First-principles data

KTlTeSe4 (space group Cm) | DFT-PBEsol | mean atomic volume: 29 A^3/atom
PtSnS (space group Pca2_1) | DFT-r2SCAN | mean atomic volume: 19 A^3/atom
chalcopyrite MgSiP2 | DFT (LDA) | mean atomic volume: 20 A^3/atom [measured: volume = 20.65 Å³/atom (diffraction)]
BeHg2ZnTe4 (space group R3m) | DFT-PBEsol | mean atomic volume: 30 A^3/atom